Calculated properties

TiTa2Fe3 (P4/mmm, no. 123) / mBEEF (remark: doubtful) / E_form -0.24 eV atom⁻¹
In3Al4As6Sb (Imm2, no. 44) / PET-MAD-S 1.6 (machine-learned potential) / mean atomic volume 26.0 Å³/atom
Cs3RbSe2 (I-42d, no. 122) / HSE06 / calculated bandgap energy 2.60 eV
zinc oxide (P3m1, no. 156), +3.6% biaxial strain parallel to (0001), zero out-of-plane strain / BLYP / effective mass of electrons 0.13 m0; vs observed: unstrained ZnO (P63mc): electron mass 0.3 m_e
TaNb5C3Te6 (Cm) / rev-vdW-DF2 / density of states within about 0.4 eV of the Fermi energy 0.350 states/eV per atom
SnBi2Se2Te2 (I-4m2, no. 119) / PET-OMat-S (machine-learned potential) / lowest zone-center optical phonon frequency (negative if imaginary) -105.2 1/cm
Pt2FePd (Imm2, no. 44) / PBEsol / density of states within about 0.2 eV of the Fermi energy 1.107 states/eV per atom / mean Fermi velocity ⟨v_F⟩ 3.142 10⁵ m/s / spin polarisation in the vicinity of the Fermi level -19.94 % / largest local magnetic moment (spin contribution) 3.151 Bohr magnetons
CdPbBiSb (I212121) / PET-OMat-S (machine-learned potential) / Hill-averaged shear modulus G_H 11.08 GPa / Young's modulus (Voigt–Reuss–Hill average) 29.64 GPa / VRH Poisson's ratio 0.337 / aggregate compressional wave velocity V_P 2.573 km s⁻¹ / transverse wave speed c_T in a polycrystalline solid 1.276 km s⁻¹ / elastic Debye temperature θ_D 125.0 K
Mg2CdBN3 (P63/mmc) / PBEsol / Hill-averaged shear modulus G_H 26.01 GPa / Young's modulus (Voigt–Reuss–Hill average) 72.04 GPa / elastic stiffness constant C11 146.0 GPa / elastic stiffness constant C12 110.9 GPa / elastic stiffness constant C13 49.66 GPa / elastic stiffness constant C33 229.1 GPa
Cs2TlRhCl6 (Fm-3m, no. 225) / PBEsol / mean atomic volume 29.0 Å³/atom
ScNi6Zn (P-6m2, no. 187) / rev-vdW-DF2 / density of states within about 0.2 eV of the Fermi energy 1.012 states/eV per atom / spin polarisation in the vicinity of the Fermi level -49.66 % / largest local magnetic moment (spin contribution) 0.256 Bohr magnetons
YRu3Si2 (P6/mmm), +2% biaxial strain in the (10-10) plane / r2SCAN (remark: doubtful) / E_strained − E_unstrained 12.53 meV atom⁻¹